Compound & Symmetry & System & Functional & Remark & Result & experimental value \\
\hline
Nd5Sb3 & P63/mcm & - & DFT (r2SCAN) & - & r2SCAN electron-phonon resistivity at 300 K in the lowest-resistivity direction 39.73 μΩ-cm & - \\
CaRhBi2 & Cmcm & - & DFT (r2SCAN) & - & mean atomic volume 27 Å³ per atom & - \\
KScS2(10-17) surface & R-3m & - & r²SCAN+rVV10 & - & surface energy 0.6 J/m^2 & - \\
Cu2ZnSnTe2Se2 & P1 & (110) surface & DFT (r2SCAN) & may be polar & surface energy 0.4 J/m^2 & - \\
211 MAX phase Hf2AlC & - & - & r²SCAN, from the optical spectrum & - & intraband plasma frequency 4.31 eV & - \\
ordered Bi2Te2.5S0.5 & R-3m & temperature: 600, bands: hse06, carriers: holes, doping: 19 & AMSET without the carriers' screening of phonons (r²SCAN's bands fitted to HSE06's, with spin-orbit coupling) & - & hole mobility at 600 K (AMSET) 19 cm2/V·s; hole mobility μh at 600 K along the second-highest-mobility axis (AMSET) 24 cm2/V·s; relative contribution of polar optical phonons to hole scattering in the pure crystal at 600 K 86 %; 1/τ_POP (holes, pure crystal, 600 K) 134.8 per ps; AMSET-calculated mobility at 600 K for a hole concentration of 10¹⁹ cm⁻³ 19 cm2/V·s; hole conductivity σp from AMSET (10¹⁹ holes/cm³, 600 K) 72 S/cm & - \\
Y2Ni3Sn5 & Cmc21 & - & DFT (r2SCAN) & - & plasma energy ħω_p (r2SCAN) 2.18 eV; r2SCAN resistivity of a square wire of width 8 nm at 300 K 87.4 μΩ-cm; phonon-limited resistivity at 77 K from the Ziman formula (r2SCAN) 15.38 μΩ-cm; Drude relaxation time at 300 K (r2SCAN) 12.6 fs; temperature coefficient of the phonon-limited resistivity at 300 K in r2SCAN 0.350 % per K; ratio of the resistivity along the least conductive direction to that along the most conductive 2.21 & - \\
cubic SrTiO3 & - & - & DFT (r2SCAN) & - & formation enthalpy -3.5 eV per atom & formation enthalpy = -1671 kJ/mol (298 K, Kubaschewski's thermochemical tables) \\
TaNb2C2 & R-3m & - & the Boltzmann equation for a metal (on r²SCAN's electron-phonon coupling, with PBEsol's spin-orbit correction) & - & electronic mean free path ℓ at T = 300 K from r²SCAN, with any spin–orbit coupling correction included 8.2 nm; phonon contribution to the electrical resistivity at 300 K at the r2SCAN level, with any spin-orbit coupling (SOC) correction included 16.43 μΩ-cm; r2SCAN resistivity of a square wire of width 8 nm at 300 K, including any spin-orbit correction 25.6 μΩ-cm; Drude transport lifetime τtr at T = 300 K 11.8 fs; ρ_max/ρ_min over directions (r2SCAN, SOC-corrected where applicable) 1.68; electrical resistivity due to phonon scattering at 300 K in the direction of highest conductivity (r²SCAN plus any spin-orbit coupling correction) 12.00 μΩ-cm & - \\
BiCuOSe & P4/nmm & - & DFT (r2SCAN) & - & calculated energy gap 0.6 eV & band gap = 0.8 eV (ZrSiCuAs type, approximate) \\
Sr3Al2O6 & I4/mmm & - & MPB, on r²SCAN with the gap of HSE06 & - & shortest wavelength with anomalous dispersion in a waveguide 619 nm & - \\
TaV2O6 & P1 & - & r²SCAN+U & - & K0 157 GPa & - \\
ferroelectric orthorhombic ZrO2 & - & - & DFT (r2SCAN) & - & lattice thermal conductivity κa at 300 K from r2SCAN BTE calculations 8.21 W m-1 K-1; lattice thermal cond. κ_latt ∥ b (T = 300 K, r2SCAN, Boltzmann eq.) 7.78 W m-1 K-1; c-axis phonon thermal conductivity κph at T = 300 K (Boltzmann transport equation, r²SCAN meta-GGA) 9.73 W m-1 K-1; Λ at κ_cum/κL = 0.5 (r2SCAN phonon BTE, 300 K) 31.1 nm; average LTC at 300 K excluding isotope scattering, from r2SCAN Boltzmann transport calculations 8.66 W m-1 K-1; 4-phonon to total scattering rate ratio for heat-carrying modes (phonon BTE, r2SCAN, 300 K) 3.0 % & ZrO2 (phase not stated): thermal conductivity = 2 W/(m K) (typical value) \\
MgAuSb(110) surface & F-43m & - & DFT (r2SCAN) & - & surface energy 0.7 J/m^2 & - \\
ScV2O6 & Cm & - & r²SCAN+U & - & shear modulus G 36 GPa; E 99 GPa & - \\
Mn3Cr(PO4)4 & P1 & - & r²SCAN+U & - & mass density 3.68 g/cm3; decomposition energy (negative if stable) 23 meV per atom & - \\
As5Se8 & F-43m & - & r²SCAN+rVV10, with independent particles & - & extinction coefficient κ of the film at a wavelength of 193 nm 2.07; n_film(193 nm) 0.91 & - \\
CaScO(BO3) & Pnma & - & DFT (r2SCAN) & without LO-TO splitting & top zone-centre optical mode 1363 cm⁻¹ & - \\
Mg2Zr4O & C2/m & - & DFT (r2SCAN) & - & net magnetic moment μ 0.0 μB/atom & - \\
TiV2O4 & Fd-3m & gap: HSE06, wavelength: 589, thickness: 30 & r²SCAN+U & - & calculated Kane energy at the minimum direct band gap 0.01 eV & - \\
Lu2BC2 & I4/mmm & - & DFT (r2SCAN) & - & net magnetic moment μ 0.0 μB/atom & - \\
LiSrMgSiN3 & C2/m & (11-2) surface & DFT (r2SCAN) & - & valence band maximum below the vacuum level 3.2 eV & - \\
Ce4N3F & Cmmm & (010) surface & DFT (r2SCAN) & - & surface energy 0.9 J/m^2 & - \\
NaAuF4(100) surface & I4/mcm & - & DFT (r2SCAN) & - & valence band maximum below the vacuum level 8.4 eV & - \\
GeSeS & I212121 & temperature: 900, bands: hse06, carriers: holes, doping: 19 & phonons at Γ and the response to a field (r²SCAN+rVV10) & - & DC dielectric constant specified in the AMSET settings 9.0; ħω_po 27 meV & - \\
BaIn2P2 & P21/m & - & DFT (r2SCAN) & - & net magnetic moment μ 0.0 μB/atom & - \\
Ga7AlAs8 & F-43m & - & r²SCAN+rVV10 & - & formation enthalpy -0.5 eV per atom & - \\
Cs3AuSi4 & Pmmn & - & DFT (r2SCAN) & - & K0 20 GPa & - \\
Sn4SbSe7 & P-3m1 & - & r²SCAN+rVV10 & - & formation enthalpy -0.4 eV per atom & - \\
ThSi2-type BaGe2 & I41/amd & - & DFT (r2SCAN) & - & net magnetic moment μ 0.0 μB/atom & - \\
Cu2NiO2 & C2/c & - & Boltzmann equation in r²SCAN+U & - & proportion of κ_lat due to intermode phonon tunnelling at 300 K (Boltzmann transport, r²SCAN+U) 3.84 %; mean relative phonon linewidth at 300 K (BTE, r2SCAN+U) 1.69 % & - \\
rock-salt BaPo & - & - & DFT (r2SCAN) & - & lattice thermal conductivity κa at 300 K from r2SCAN BTE calculations 5.59 W m-1 K-1; lattice thermal cond. κ_latt ∥ b (T = 300 K, r2SCAN, Boltzmann eq.) 5.59 W m-1 K-1; c-axis phonon thermal conductivity κph at T = 300 K (Boltzmann transport equation, r²SCAN meta-GGA) 5.59 W m-1 K-1; Λ at κ_cum/κL = 0.5 (r2SCAN phonon BTE, 300 K) 31.0 nm; average LTC at 300 K excluding isotope scattering, from r2SCAN Boltzmann transport calculations 5.60 W m-1 K-1; 4-phonon to total scattering rate ratio for heat-carrying modes (phonon BTE, r2SCAN, 300 K) 19.0 % & - \\